Computed values

tetragonal BeAgVO4 (I-4) was studied in r2SCAN meta-GGA, where its lowest optical phonon at the zone centre (negative if imaginary) equals 73.47 cm⁻¹, its mean electronic relative permittivity equals 4.090, its long-wavelength refractive index (mean over directions) equals 2.022 and its birefringence (extraordinary less ordinary index) equals -0.200.
Within MACE-MPA-0 (machine-learned potential), La6As2PSb3 (C2/m) is found to have a formation energy of -1.41 eV per atom.
When unstrained MnCo2Sn (L2_1, Fm-3m) is measured, the ordered moment is 3.6 μB (for Mn). MnCo2Sn (Fm-3m) (-1.5% biaxial strain in the (001) plane) was studied in DFT-LDA, where its density of states within about 0.2 eV of the Fermi level equals 0.398 states/eV per atom, its mean Fermi velocity equals 4.497 10⁵ m/s, its spin polarisation near the Fermi level equals 43.73 %, its largest spin moment on one atom equals 2.980 μB, its energy relative to the unstrained cell equals 4.140 meV/atom and its mean in-plane stress, positive in tension equals -3.546 GPa.
tetragonal Be2ZnSe2Te (I-4m2) was studied in r2SCAN meta-GGA (remark: without LO-TO splitting), where its highest zone-center phonon equals 543 cm⁻¹.
trigonal RbKZn2Sb2 (P-3m1) was studied in DFT (PBEsol) (remark: doubtful), where its static dielectric constant equals 18.6.
Within r²SCAN+D3(BJ)-ATM, rhombohedral FrOsF6 (R-3m) ((10-10) plane strained biaxially by +1%) is found to have a largest spin moment on one atom of 1.675 μB, an energy relative to the unstrained cell of 0.371 meV/atom and a mean in-plane stress, positive in tension of 0.305 GPa.
Within DFT (PBEsol), SnSi4Ge2C (Pm) (+1% biaxial strain in the (001) plane) is found to have a density of states within about 0.2 eV of the Fermi level of 0.130 states/eV per atom, an energy relative to the unstrained cell of 1.865 meV/atom and a mean in-plane stress, positive in tension of 1.671 GPa.
Within r2SCAN meta-GGA, rhombohedral K2AgYI6 (R3) is found to have a lowest optical phonon at the zone centre (negative if imaginary) of 27.72 cm⁻¹, a mean electronic relative permittivity of 3.812, a long-wavelength refractive index (mean over directions) of 1.952 and a birefringence (extraordinary less ordinary index) of 0.006.
rhombohedral ZrNbAl3Ga (R3m) was studied in HSE06 hybrid DFT, where its computed band gap equals 0.00 eV.
Within DFT-LDA, tetragonal ordered In0.5Ga0.5Sb (P-4m2) ([110]–[001] shear strain: +1.8%) is found to have an energy relative to the unstrained cell of 0.951 meV/atom and a shear stress of 0.563 GPa.
W4NbC5 (Amm2) was studied in DFT-LDA, where its volume equals 10.4 Å³ per atom.
Within DFT (PBEsol), tetragonal Cs2SI4Br2 (I4/mmm) is found to have a bulk modulus of 12 GPa.
In the lab, Ni3Fe (Pm-3m) shows a saturation moment per atom of 1.2 μB (Cu3Au type, 0 K, ordered state). L12 Ni3Fe (Pm-3m) was studied in HSE06 hybrid DFT, where its magnetic moment equals 1.52 μB per atom.
ZrTiFeAl3 (R3m) was studied in DFT (PBEsol), where its density of states within about 0.4 eV of the Fermi level equals 1.010 states/eV per atom, its spin polarisation near the Fermi level equals -7.12 %, its highest zone-centre vibration of the computed cell equals 507.0 cm⁻¹, its largest spin moment on one atom equals 1.558 μB and its energy of mixing from Zr2FeAl3 and Ti2FeAl3 in the R-3m structure equals 7.254 meV/atom.
Within HSE06 hybrid DFT, tetragonal ordered Rb0.5K1.5S (P-4m2) is found to have a computed smallest direct gap of 3.200 eV.
Within DFT (PBEsol), cubic LiMgPtBi (F-43m) is found to have a bulk modulus of 82 GPa.
Cd2Ge2AsP3 (C2) (+1% uniaxial strain along [100]) was studied in r²SCAN+rVV10, where its energy relative to the unstrained cell equals 0.552 meV/atom and its uniaxial stress, positive in tension equals 0.780 GPa.
In the lab, KBH4 (P42/nmc) shows a volume of 12.01 Å³/atom (diffraction). Within WC, cubic KBH4 (F-43m) is found to have a volume of 11.5 Å³ per atom.
Within DFT-LDA, Ti5HfSb2 (P-4m2) is found to have a formation energy of -0.42 eV per atom.
triclinic Sr4Zr3PbO12 (P-1) was studied in mBEEF (remark: doubtful: it includes the strain energy of another functional's geometry), where its energy of mixing from SrZrO3 and SrPbO3 in the Pnma structure equals 1.833 meV/atom.
tetragonal In2AlGaS4 (I-42m) was studied in DFT (PBEsol), where its formation energy equals -0.73 eV per atom.
Within optB88-vdW, monoclinic TeSe2 (C2/m) (+1% [001] uniaxial strain) is found to have a volume of 28.7 Å³ per atom.
monoclinic Cd2Si2PSbAs2 (C2) (-1% [010] uniaxial strain) was studied in PET-MAD-S 1.6 (machine-learned potential), where its volume equals 24.6 Å³ per atom.
Within SOGGA, orthorhombic MnCo (Pmma) (at 4 GPa) is found to have a lowest optical phonon at the zone centre (negative if imaginary) of 165.9 cm⁻¹.